Calculated properties

Crystal; Symmetry; Theory; Formation enthalpy [eV per atom]; lab value
BiTeBr; Pnma; r2SCAN+rVV10; -0.52; BiTeBr (P3m1): formation enthalpy -127.2 kJ/mol, or -0.4394 eV/atom (298 K, from decomposition vapour pressure data)